Computed values

[r²SCAN+U] Dy₂Co(SO₄)₂(TeO₃)₂ (P-1), calculated at 300 K: frequency below which phonons contribute 90% of κL in 100 nm grains = 202 cm⁻¹
[r2SCAN] Fe₅B₃ (I4/mcm): CIELAB b* = 2, colour coordinate C* (CIELAB) = 2
[r²SCAN+rVV10 shifted to the HSE06 gap] BaBiTe₂F (P4/nmm): α_dir(589 nm) = 65 per μm
[r²SCAN with HSE06 band edges] Ca₄(CN₂)N₂ (Pnma), N-site S (S_N), 4c site (0.5, 0.25, 0.62), most favorable growth conditions for this defect (remark: further charges may be stable): E_f(q = +1, EF = E_VBM) = -0.44 eV
[r²SCAN with spin–orbit coupling] Mn₂Pd₆Cu (P4₂/mnm): MAE per unit volume = 0.18 MJ/m³, magnetocrystalline energy = 0.075 meV per magnetic atom
[r2SCAN] La₈Pt₅Au (I-4), Au-197 Mossbauer data: QS(Au) = -1.39 mm/s, Vzz(Au) = -13.1 ×10²¹ V/m², ηQ(Au) = 0.00
[r²SCAN+U] EuRhSi₃ (I4mm): antiferromagnetic transition temperature = 29 K, TMF = 33 K, Curie–Weiss θ = -23 K, magnon bandwidth = 3.4 meV; vs expt.: Néel temperature 48 K (for Eu, roughly, of the Eu moments, the upper of two close magnetic transitions, from the magnetic susceptibility, on a single crystal)
[DD-RSH-CAM] LaCuS₂ (P2₁/c), La-site Zr (Zr_La) (remark: further charges may be stable): (0/+) donor level above the valence band = 1.85 eV, (0/+) donor level below the conduction band = 0.61 eV, (-/0) acceptor level above the valence band = 2.35 eV, (-/0) acceptor level below the conduction band = 0.11 eV
[r²SCAN with spin–orbit coupling] MnPt₅Sb (P4/mmm): orbital moment of Mn for c-axis magnetisation = 0.032 μB, orbital moment of Sb for c-axis magnetisation = 0.000 μB, orbital magnetic moment of manganese with spins along [110] = 0.023 μB, orbital magnetic moment of antimony with spins along [110] = -0.004 μB
[r2SCAN] CuAuGa (Ama2), Au-197 Mossbauer data: QS(Au) = -1.37 mm/s, Vzz(Au) = -12.9 ×10²¹ V/m², ηQ(Au) = 0.03
[r²SCAN with HSE06 band edges] two-layer pseudowollastonite (calcium metasilicate), interstitial O (Oᵢ), at the defect's most favorable μ limit: E_f(q = +2, EF = E_VBM) = 1.07 eV
[r²SCAN+rVV10] K₃AgTe₄ (Immm): daylight transmission at 10 nm thickness = 74 %
[r²SCAN with spin–orbit coupling] BaLaCuSe3 (Cmcm): intrinsic S at 600 K = -536 uV/K
[r²SCAN with HSE06 band edges] indium monoxide (I4/mmm), O-site Cl (Cl_O), at the defect's most favorable μ limit: E_f(q = +1, EF = E_VBM) = 0.23 eV
[r2SCAN] HfTi₂AgN (P4/mmm): antiferromagnetic transition temperature = 95 K, TMF = 122 K, Curie–Weiss θ = 43 K, fastest spin-wave speed = 32 km/s
[r2SCAN] Hf4AuZnN2 (P-6m2): Vzz(Au) = -57.5 ×10²¹ V/m², ηQ(Au) = 0.00, magnitude of e²qQ/h at the Au site = 760 MHz, highest NQR transition frequency for Au = 380 MHz